Computed values

Crystal	Symmetry	Method	Volume [Å³/atom]	lab value
gray As	No. 166	LDA	20.5	volume 21.53 Å³/atom (diffraction)